Computed values

We ran PBEsol on Zn₃S₂Se in Imm2 (-2% biaxial strain in the (010) plane) and found that its lattice constant a is 3.777 Å, its lattice constant b is 11.76 Å, its lattice constant c is 5.339 Å, its density is 4.752 g/cm³, its mean distance to the nearest neighbour is 2.323 Å and its shortest distance from Zn to its first shell of neighbours is 2.307 Å.

We ran HSE03 on α-cadmium diphosphide and found that its calculated smallest direct gap is 2.328 eV. In the lab, CdP2 (P43212) shows a band gap of 2.02 eV (single crystal, 293 K).

When tetragonal lead titanate in P4mm (+3% uniaxial strain along [110], other dimensions held) is calculated with GW (G₀W₀@PBE), the calculated smallest direct gap is 4.470 eV.

We ran PET-MAD-S 1.6 (machine-learned potential) on InGaN₂ in Cm (-4.5% uniaxial strain along [001]) and found that its volume is 13 Å³/atom.

We ran SevenNet-0 (machine-learned potential) on SnO₂ (tin dioxide) in P6₂22 and found that its formation energy is -1.3 eV/atom. As measured, SnO2 (rutile, P42/mnm) has a formation enthalpy of -138.8 kcal/mol.

We ran SCAN on CdZn₉ in Amm2 (at 10 GPa) and found that its density of states within about 0.2 eV of the Fermi level is 0.191 states/eV per atom.

We ran PBEsol on PbF₂ (lead fluoride) in Fm-3m (at 2.5 GPa) and found that its lowest optical phonon at the zone centre (negative if imaginary) is 133.3 cm⁻¹, its mean electronic relative permittivity is 3.420, its long-wavelength refractive index (mean over directions) is 1.849 and its birefringence (extraordinary less ordinary index) is 0.000. Measurements on PbF2 (cubic, Fm-3m) at ambient pressure find a refractive index of 1.7649 (single crystal, at 600 nm). Measurements on PbF2 (fluorite, Fm-3m) at ambient pressure find an electronic permittivity of 2.9 (approximate value).

When SnPb in Fm-3m is calculated with r²SCAN+rVV10, the bulk modulus is 49 GPa.

We ran PBE on YTiO₃ in P6₃/mmc and found that its formation energy is -3.2 eV/atom.

When delta-niobium nitride (at 9 GPa) is calculated with PBEsol, the density of states at the Fermi level is 0.419 states/eV per atom and the mean Fermi velocity is 9.100 10⁵ m/s.

When Li₄CuAsF₃ in P6/mmm (+2.25% uniaxial strain along [0001], other dimensions held) is calculated with PBEsol, the density of states within about 0.2 eV of the Fermi level is 0.454 states/eV per atom and the energy relative to the unstrained cell is 1.780 meV/atom.

We ran PBEsol+D3(BJ) on rock-salt SrS in Fm-3m (+3% uniaxial strain along [001]) (remark: doubtful) and found that its electron effective mass is 0.40 m_e.

When antiperovskite Co₃ZnC is calculated with PBE, the density of states within about 0.2 eV of the Fermi level is 0.735 states/eV per atom, the spin polarisation near the Fermi level is -57.57 %, the shear modulus (Hill average) is 113.7 GPa, the Young's modulus (Hill average) is 291.1 GPa, the elastic constant C11 is 432.1 GPa and the elastic constant C12 is 115.8 GPa.

When InAlP₂ in Pmn2₁ is calculated with PBE, the calculated smallest direct gap is 1.428 eV. Experimentally, In0.5Al0.5P (zincblende random alloy, F-43m) has a smallest direct gap of 2.6 eV (film, low-temperature optical absorption).

When TiTaC2 in Pmmn (+2.4% uniaxial strain along [100]) is calculated with WC, the density of states within about 0.2 eV of the Fermi level is 0.305 states/eV per atom.

We ran MACE-MPA-0 (machine-learned potential) on In₂NP in R3m and found that its volume is 21 Å³/atom.

We ran rigid-ion Morse (force field) on Mg₃Zn₅O₈ in P3m1 (+3% uniaxial strain along [1-100]) and found that its energy relative to the unstrained cell is 3.078 meV/atom and its uniaxial stress, positive in tension is 2.815 GPa.

When GeSi₃O₈ in Cmmm is calculated with HSE06@PBE, the calculated band gap is 5.6 eV.

When TiRu₃O₈ in C2/m (-3% uniaxial strain along [001], other dimensions held) is calculated with MACE-MPA-0 (machine-learned potential), the energy relative to the unstrained cell is 7.774 meV/atom and the uniaxial stress, positive in tension is -7.492 GPa.

When Sc2InN3 in C2/m (+1.8% shear strain between [010] and [001]) is calculated with HSE06, the calculated smallest direct gap is 2.932 eV.

We ran PBEsol on PbFe₂SnO₆ in Fm-3m and found that its density is 8.062 g/cm³, its mean distance to the nearest neighbour is 2.058 Å, its lattice constant a is 7.604 Å and its mean distance from the Fe site to its 6 nearest neighbours is 1.901 Å.

We ran PBEsol on FeMnCdPb in P4mm (at 3 GPa) and found that its density of states within about 0.2 eV of the Fermi level is 0.871 states/eV per atom, its mean Fermi velocity is 2.705 10⁵ m/s, its spin polarisation near the Fermi level is -58.97 % and its largest spin moment on one atom is 3.424 μB.

We ran GFN1-xTB (tight binding) on SnGe₂Si in Cm (-1.5% uniaxial strain along [100]) and found that its volume is 25 Å³/atom.

We ran LDA on Mn₂ZnAl in P4/mmm (+2.25% shear strain between [110] and [001]) and found that its magnetic moment is 1.2 μB/atom.